formula, space group, case, method, calculated band gap [eV], expt.
CuInSb, P4/nmm, on the lattice of AuInSb, HSE06, 0.00, -
CaLaAsS, R3m, -, TASK, 1.59, -
K2Li4PSb, Pmm2, -, GW (G₀W₀@r²SCAN), 1.85, -
TiTa5, P2/m, -, rev-vdW-DF2, 0.00, -
SrRhZn, P-6m2, -, PBEsol, 0.00, -
B2Al4P5As, P3m1, (0001) plane strained biaxially by +0.75%, r²SCANh, 1.51, -
In2AsSb, R-3m, -, PBEsol, 0.00, "InAs0.50Sb0.50 (alloy, zinc blende, F-43m): band gap = 0.11 eV (film, 5 K, magneto-infrared transmission)"
Y5InN6, P2/m, -, r2SCAN, 1.06, -